Calculated properties

| Formula | Space group | Theory | Remark | Result | lab value |
|---|---|---|---|---|---|
| hP12-WB2 | - | DFT-r2SCAN | - | elastic constant C33 716 GPa; elastic constant C44 242 GPa; elastic constant C66 238 GPa | - |
| cotunnite-type SnCl2 | - | PBE+D3 | - | calculated minimum direct band gap 3.31 eV | band gap 3.9 eV (300 K, diffuse reflectance) |
| CdI2-type MgI2 | P-3m1, #164 | rVV10 | - | calculated minimum direct band gap 3.24 eV | - |
| Bi2I4O13 | P212121, #19 | HSEsol | - | enthalpy of formation -0.6 eV/atom | - |
| half-Heusler TiPtSn | - | LAK | - | atomic volume 20 Å³ per atom | volume 19.48 Å³/atom (diffraction) |
| galena (PbS) | - | AM05 | - | incompressibility 58 GPa | bulk modulus 52.9 GPa |
| monoclinic Ga2S3 | Cc, #9 | DFT (LDA) | without LO-TO splitting | highest optical phonon frequency at Γ 398 cm-1 | highest zone-centre phonon 411 cm⁻¹ (powder, infrared spectroscopy) |
| rhombohedral KIO3 | R3m | DFT (LDA) | - | enthalpy of formation -1.2 eV/atom | KIO3 (P1): formation enthalpy -508 kJ/mol (298 K) |